First-principles data

rhombohedral Co3BeSi4 (space group R-3m) by r²SCAN → K0 201 GPa
BaS8 (space group P2/c) by r²SCAN → K0 10 GPa
211 MAX phase Zr2AlC by r²SCAN → K0 132 GPa
orthorhombic Ba3Al2Sb4 (space group Pnnm) by r²SCAN → K0 32 GPa
rhombohedral Ca3Co2O6 (space group R-3c) by r²SCAN → K0 146 GPa [experimental value: bulk modulus = 154 GPa (powder, 295 K, synchrotron XRD in a diamond anvil cell to 32 GPa)]
cubic TiMoRe2 (space group Fm-3m) by r²SCAN → K0 291 GPa
orthorhombic ScPtAl (space group Pnma) by r²SCAN → K0 136 GPa
rhombohedral ScInSe2 (space group R-3m) by r²SCAN → K0 45 GPa
4H-Ag (space group P63/mmc) by r²SCAN → K0 103 GPa [experimental value: Ag (Fm-3m): bulk modulus = 104 GPa (300 K)]
ScSbS3 (space group Pnma) by r²SCAN → K0 30 GPa
rhombohedral Si2B3O6N (space group R32) by r²SCAN → K0 83 GPa
monoclinic thallium molybdate (Tl2MoO4) (space group C2) by r2SCAN+U → K0 22 GPa
rhombohedral Hf2Zr2CN3 (space group R-3m) by r²SCAN → K0 263 GPa
Ba2Te (space group Pnma) by r²SCAN → K0 16 GPa
cubic NbPtGa (space group F-43m) by r²SCAN → K0 182 GPa
rhombohedral ordered GeTe0.75Se0.25 (space group R3m) by r2SCAN+rVV10 → K0 29 GPa
CuAl2-type iron distannide by r²SCAN → K0 82 GPa
hexagonal Ta3C2N (space group P6_3/mmc) by r²SCAN → K0 336 GPa
cubic Pb3Cu2O4 (space group Im-3m) by r2SCAN+U → K0 32 GPa
tetragonal LiPd2Cu2 (space group I4/mmm) by r²SCAN → K0 120 GPa
trigonal BaBi2O6 (space group P-31m) by r²SCAN → K0 77 GPa
monoclinic ZrTi5C3 (space group C2/m) by r²SCAN → K0 185 GPa
orthorhombic K2NaTeSe2Cl (space group Amm2) by r2SCAN+rVV10 → K0 20 GPa
Mg5Zn(NO3)(OH)7F4 (space group P21) by r²SCAN → K0 43 GPa
orthorhombic Sn16O31 (space group Fmm2) by r²SCAN → K0 177 GPa
FeB2O4 (space group I-4) by r2SCAN+U → K0 187 GPa
triclinic SiNOF5 (space group P1) by r2SCAN+rVV10 → K0 18 GPa
tetragonal Ca2CuNiN2 (space group P4_2/mnm) by r²SCAN → K0 108 GPa
hexagonal Sc4SbS3 (space group P6_3/mmc) by r²SCAN → K0 95 GPa
full-Heusler Co2MnSi by r²SCAN → K0 238 GPa
monoclinic Cu2ZnGeO4 (space group P2/m) by r²SCAN → K0 164 GPa
hexagonal IrGe (space group P6_3/mmc) by r²SCAN → K0 206 GPa